{"formula": "CoNi₆Al", "sg": "No. 123", "case": "lattice fixed to that of TiNi₆Al", "xc": "GGA-PBE", "theoretical band-gap energy [eV]": 0.0}
{"formula": "La₂NiSiO₆", "sg": "No. 123", "case": "pressure: 6 GPa", "xc": "PET-OMat-S (machine-learned potential)", "atomic volume [A^3/atom]": 11}
{"formula": "Ga₃P₂As", "sg": "No. 156", "case": "pressure: 4 GPa", "xc": "PET-MAD-S 1.6 (machine-learned potential)", "atomic volume [A^3/atom]": 20}
{"formula": "Ga₈PAs₆Sb", "sg": "No. 25", "xc": "PET-OMAD-S (machine-learned potential)", "atomic volume [A^3/atom]": 23}
{"formula": "HfSSe", "case": "sheet", "xc": "GGA-PBE", "average two-dimensional elastic modulus E2D [N/m]": 72.12}
{"formula": "YScInAlO₆", "sg": "No. 146", "case": "uniaxial [11̄00] strain of +1.5%", "xc": "SevenNet-0 (machine-learned potential)", "strain energy Es [meV atom⁻¹]": 1.462, "σ (uniaxial, tension positive) [GPa]": 2.560}
{"formula": "2H-WTe₂", "xc": "PBEsol0", "theoretical minimum direct band gap [eV]": 2.190}
{"formula": "ZnIn2Te4", "sg": "I-4", "case": "at 6 GPa", "xc": "GGA-PBEsol", "ΔV/V [%]": -12.82}
{"formula": "B2 AuZn", "sg": "No. 221", "xc": "MACE-MPA-0 (machine-learned potential)", "incompressibility [GPa]": 119, "lab value": "bulk modulus 138.4 GPa (single crystal, from measured elastic constants)"}
{"formula": "BPO₄", "sg": "No. 23", "xc": "PBE+D3(BJ)", "electron effective mass [mₑ]": 0.59}
{"formula": "Co₃Pt₃Ni₂", "sg": "No. 160", "xc": "GGA-PBE", "DOS within ~0.2 eV of EF [states/eV per atom]": 1.207, "spin polarisation near the Fermi level [%]": -66.03, "highest spin magnetic moment among all atomic sites [μ_B]": 1.983}
{"formula": "Al₂AsSb", "sg": "No. 156", "xc": "GGA-PBE", "remark": "doubtful: the gap is so narrow that the bands may be inverted", "direction-averaged hole mass mh (harmonic mean) [mₑ]": 0.201}
{"formula": "HfO2", "sg": "P42/nmc", "xc": "HSE06@PBE", "theoretical band-gap energy [eV]": 6.5, "lab value": "HfO2 (phase not stated): band gap 5.68 eV (approximate value)"}
{"formula": "K₂S₂O₄ClF", "sg": "No. 6", "case": "-3% uniaxial deformation along [100], cell otherwise fixed", "xc": "GGA-PBEsol", "remark": "doubtful", "electron effective mass [mₑ]": 0.41}
{"formula": "AgAl", "sg": "No. 166", "xc": "SCAN", "DOS within ~0.2 eV of EF [states/eV per atom]": 0.328, "⟨vF⟩ [10⁵ m/s]": 9.308}
{"formula": "HInO2", "sg": "Pmn21", "case": "-3% uniaxial strain along [001]", "xc": "GGA-PBEsol", "strain energy Es [meV atom⁻¹]": 5.165, "σ (uniaxial, tension positive) [GPa]": -5.273}
{"formula": "Pb₂ZrSnSe₆", "sg": "No. 8", "case": "under +1.5% shear between [100] and [010]", "xc": "GGA-PBE", "electron effective mass [mₑ]": 0.59}
{"formula": "body-centered cubic Sn", "xc": "GFN1-xTB (tight binding)", "atomic volume [A^3/atom]": 20, "lab value": "Sn (I41/amd): volume 27.05 Å³/atom (diffraction)"}
{"formula": "BaSe", "sg": "No. 194", "case": "0.5 GPa, wurtzite starting geometry", "xc": "HSEsol", "theoretical band-gap energy [eV]": 3.0, "lab value": "BaSe (Fm-3m) at ambient pressure: band gap 3.58 eV"}
{"formula": "SrHfCO", "sg": "No. 156", "xc": "MACE-MPA-0 (machine-learned potential)", "formation energy per atom [eV atom⁻¹]": -1.5}
{"formula": "WVSeTe₃", "sg": "No. 156", "case": "+2.4% equibiaxial strain in (0001)", "xc": "rev-vdW-DF2", "DOS within ~0.2 eV of EF [states/eV per atom]": 0.229, "spin polarisation near the Fermi level [%]": -32.91, "highest spin magnetic moment among all atomic sites [μ_B]": 0.905, "strain energy Es [meV atom⁻¹]": 11.78, "average in-plane stress (tensile positive) [GPa]": 3.272}
{"formula": "Ta₃Ge₂Si₄", "sg": "No. 42", "xc": "LDA", "remark": "doubtful: it includes the strain energy of another functional's geometry", "formation energy per atom [eV atom⁻¹]": -0.4}
{"formula": "ZrI₄", "sg": "No. 15", "case": "biaxially strained by -2.25% in the (001) plane, cell otherwise fixed", "xc": "PBE0@PBE", "theoretical minimum direct band gap [eV]": 3.424}
{"formula": "PbS", "sg": "No. 225", "case": "lattice fixed to that of PbSe", "xc": "GGA-PBEsol", "shear modulus (VRH average) [GPa]": 27.19, "Hill Young's modulus EH [GPa]": 65.90, "C11 [GPa]": 90.71, "C12 [GPa]": 11.80, "C44 [GPa]": 21.11, "lab value": "unstrained PbS (Fm-3m): C44 23 GPa (300 K); unstrained PbS (cubic, Fm-3m): Young's modulus 84 GPa (293 K, polycrystal average from single-crystal data), C12 29.8 GPa; unstrained PbS (galena, Fm-3m): shear modulus 32.6 GPa (293 K), C11 127 GPa (single crystal, 298 K)"}
{"formula": "K₂AgRuF₆", "sg": "No. 225", "xc": "CHGNet 0.3.0 (machine-learned potential)", "atomic volume [A^3/atom]": 17}
{"formula": "3C-SiC", "sg": "F-43m", "xc": "revPBE", "remark": "doubtful: it includes the strain energy of another functional's geometry", "energy relative to the P63mc phase [meV atom⁻¹]": 0.51}
{"formula": "In2GaSbAs2", "sg": "P3m1", "xc": "PET-OMAD-S (machine-learned potential)", "formation energy per atom [eV atom⁻¹]": -0.1}
{"formula": "ZrTi₂N₃", "sg": "No. 139", "case": "+1% equibiaxial strain in (001)", "xc": "GGA-PBEsol", "remark": "without LO-TO splitting", "highest optical phonon frequency at Γ [cm^-1]": 612}
{"formula": "Hg₅Se₂Te₃", "sg": "No. 119", "case": "lattice fixed to that of Cd₅Se₂Te₃", "xc": "GGA-PBEsol", "remark": "without LO-TO splitting", "highest optical phonon frequency at Γ [cm^-1]": 159}
{"formula": "Hf3TiSe8", "sg": "P-4m2", "xc": "GGA-PBE", "formation energy per atom [eV atom⁻¹]": -1.0}
{"formula": "ZrTi₉Ge₆", "sg": "No. 38", "xc": "PW91", "DOS within ~0.4 eV of EF [states/eV per atom]": 0.717}
{"formula": "PbGa₂O₄", "sg": "No. 9", "xc": "PBE0@PBE", "theoretical band-gap energy [eV]": 5.5}